{"formula": "NaCl-type yttrium monoselenide", "case": "-2.4% biaxial strain in the (001) plane", "xc": "DFT (r2SCAN)", "atomic volume [Å^3/atom]": 22.9, "expt.": "unstrained YSe (Fm-3m): volume = 23.76 Å³/atom (diffraction)"}
{"formula": "Ni4LaC", "sg": "P6/mmm, #191", "xc": "DFT (PBE)", "atomic volume [Å^3/atom]": 12.9}
{"formula": "Ba2SnTiO6", "sg": "P4/mmm", "case": "+3% biaxial strain in the (001) plane", "xc": "DFT (PBE)", "atomic volume [Å^3/atom]": 14.5}
{"formula": "GaAlCdS4", "sg": "I-4, #82", "case": "-2% biaxial strain in the (110) plane", "xc": "MACE-MPA-0 (machine-learned potential)", "atomic volume [Å^3/atom]": 22.7}